Simulation summary

rhombohedral SrZrN2 (R-3m, No. 166) by HSE06 => atomic volume 14.4 Å^3/atom
Sb8O8BrCl3F4 (P1) by Meep, on r2SCAN+rVV10 with the gap of HSE06 => wire-grid polarisation extinction ratio for 193 nm light 47.0 dB, wire-grid polarizer transmittance at 193 nm 27 %
ZnV2O6 (Pbcn) by r2SCAN+U, harmonic => lowest ω_opt(Γ) (r2SCAN+U, < 0 if imaginary) 68 cm^-1, r2SCAN+U wavenumber of the highest optical mode at Γ excluding the non-analytical term 931 cm^-1, r2SCAN+U frequency of the lowest cell-doubling zone-boundary phonon (imaginary modes listed as negative) 34 cm^-1, largest imaginary phonon frequency (r2SCAN+U, reported as negative, 0 if none) 0 cm^-1, maximum phonon frequency ω_max calculated with r²SCAN+U 932 cm^-1, average phonon frequency (r2SCAN+U) 401 cm^-1 [expt.: ZnV2O6 (C2/m): highest zone-centre phonon = 914 cm⁻¹ (powder, Raman)]
tetragonal Mg5Sc2O8 (114) surface (I4/mmm, No. 139) by r²SCAN (remark: may be polar) => surface energy σ 1.69 J m⁻²
rhombohedral CaAl3 (R-3m, No. 166) by r²SCAN => magnetization M 0.00 μB per atom
trigonal Zr4N3Cl2 (P-3m1, No. 164) by LDA => formation enthalpy -2.08 eV atom⁻¹
AlSiS3 (R-3) by HSE06+D3 => atomic volume 18.3 Å^3/atom
orthorhombic Cu3NbTe2S2 (Cmm2, No. 35) by r2SCAN with the gap of HSE06, with independent particles => maximum refractive index over all polarization directions at a wavelength of 1310 nm 3.05
monoclinic CsGaTe2 (C2/c, No. 15), temperature: 300 by Boltzmann equation in PET-MAD, on a structure that the potential relaxed and DFT didn't => 4ph share of the total scattering rate of heat-carrying phonons at 300 K (phonon BTE with an ML potential) 12.8 %, MFP below which phonons contribute 50% of κ_lat at 300 K (ML potential, BTE) 16.5 nm, lattice thermal conductivity along the a axis at 300 K from the Boltzmann transport equation with a machine learning interatomic potential 0.50 W m⁻¹ K⁻¹, κph,b (300 K, MLIP + BTE) 0.49 W m⁻¹ K⁻¹, c-axis κ_lat at 300 K from Boltzmann transport with a machine-learned force field 0.24 W m⁻¹ K⁻¹
tetragonal TcGa2Sn (P4_2/mnm, No. 136) by HSE06 => calculated band gap Eg 0.64 eV
tetragonal La2BiHfO4 (P4/mmm, No. 123) by r2SCAN, from the optical spectrum => plasma frequency of the conduction electrons 3.89 eV
nitratine (NaNO3) (R-3c) by Meep, on r2SCAN with the gap of HSE06 => wire-grid polarisation extinction ratio for 193 nm light 5.6 dB, wire-grid polarizer transmittance at 193 nm 70 %
Ag2GeS3 (Cmc21) by r²SCAN => bulk modulus K 56 GPa
tetragonal ordered BeTe0.25Se0.75 (I-42m, No. 121) by r2SCAN+rVV10 => ρ 4.54 g cm⁻³, E_hull (compound itself excluded from the hull) 27 meV/atom, atomisation energy per atom 4.07 eV atom⁻¹
tetragonal Au4SiO8 (I4_1/a, No. 88) by r2SCANh => calculated Eg (direct) 1.41 eV, ρ 8.35 g cm⁻³
cubic PaOs3B (Pm-3m, No. 221) by r²SCAN => magnetization M 0.00 μB per atom
Y2Cu2Ge3 (Cmcm) by r²SCAN => ρ 6.83 g cm⁻³, E_hull (compound itself excluded from the hull) 12 meV/atom, atomisation energy per atom 4.63 eV atom⁻¹, DOS at the Fermi level 0.22 per eV per atom
rhombohedral Lu3Mn5O14 (R-3m, No. 166) by r2SCAN+U => calculated Eg (direct) 1.01 eV
triclinic Ta5Fe6GeSb4 (P1, No. 1) by r²SCAN => ρ 11.49 g cm⁻³, E_hull (compound itself excluded from the hull) 104 meV/atom, atomisation energy per atom 5.21 eV atom⁻¹
orthorhombic V5WSi2 (Pmn2_1, No. 31) by r²SCAN => bulk modulus K 221 GPa
NaIn2S3 (P-3m1) by r²SCAN => formation enthalpy -0.91 eV atom⁻¹
AlSiSe (R-3m) by r2SCAN+rVV10 => ρ 3.17 g cm⁻³, E_hull (compound itself excluded from the hull) -18 meV/atom, atomisation energy per atom 4.33 eV atom⁻¹
Rb2KAg9Au6 (Cmmm) by r²SCAN => phonon-limited electrical resistivity at 300 K in the lowest-resistivity direction 10.66 micro-ohm cm
orthorhombic NaZnMoO4(OH) (Pnma, No. 62) by HSE06 => calculated Eg (direct) 4.83 eV, calculated SOC-corrected band gap 4.62 eV
Ba2TiO4 (P21/c) by MPB, on r2SCAN with the gap of HSE06 => shortest anomalous-dispersion wavelength λ_min of a waveguide 625 nm
Y2Ni2O7 (Fd-3m), (211) surface, no spin by r2SCAN+U => workfunction 5.26 eV
K5AlO4 (Pbca) by HSE06 => calculated Eg (direct) 3.94 eV
tetragonal Cu(BF4)F (P4/n, No. 85) by derived from displacements and Berry phases for the dielectric response (r2SCAN+U+rVV10) => wavenumber of the lowest infrared-active vibration 133 cm^-1
Re6OsPt (P-6m2) by r²SCAN => calculated band gap Eg 0.00 eV
rhombohedral KTl3In4S8 (R-3m, No. 166), temperature: 300 by Boltzmann equation in PET-MAD, on a structure that the potential relaxed and DFT didn't => average lattice thermal conductivity at 300 K from the Boltzmann transport equation with a machine-learned potential 1.03 W m⁻¹ K⁻¹, largest principal value of the lattice thermal conductivity tensor at 300 K (machine learning interatomic potential, phonon BTE) 1.11 W m⁻¹ K⁻¹, LTC in the most thermally resistive direction at 300 K from the phonon Boltzmann equation with MLIP force constants 0.87 W m⁻¹ K⁻¹, lattice thermal conductivity anisotropy ratio κ_max/κ_min at 300 K (BTE, machine-learned potential) 1.28, orientation-averaged phonon thermal conductivity at 300 K excluding phonon-isotope scattering (BTE with MLIP force constants) 1.03 W m⁻¹ K⁻¹, mean ratio of phonon linewidth to phonon frequency at 300 K from the Boltzmann equation with MLIP force constants 6.22 %
triclinic Cu5O2(PO4)2 (P-1, No. 2) by r2SCAN+U => atomic volume 11.4 Å^3/atom [expt.: volume = 11.35 Å³/atom (diffraction)]
hexagonal EuTa2WS6 (P-6, No. 174), temperature: 300 by Boltzmann equation in PET-OMat, on a structure that the potential relaxed and DFT didn't => coherence fraction κC/κL at 300 K (MLIP, BTE) 0.52 %, 4ph share of the total scattering rate of heat-carrying phonons at 300 K (phonon BTE with an ML potential) 6.1 %, MFP below which phonons contribute 50% of κ_lat at 300 K (ML potential, BTE) 80.0 nm, lattice thermal conductivity along the a axis at 300 K from the Boltzmann transport equation with a machine learning interatomic potential 15.47 W m⁻¹ K⁻¹, κph,b (300 K, MLIP + BTE) 15.47 W m⁻¹ K⁻¹, c-axis κ_lat at 300 K from Boltzmann transport with a machine-learned force field 4.41 W m⁻¹ K⁻¹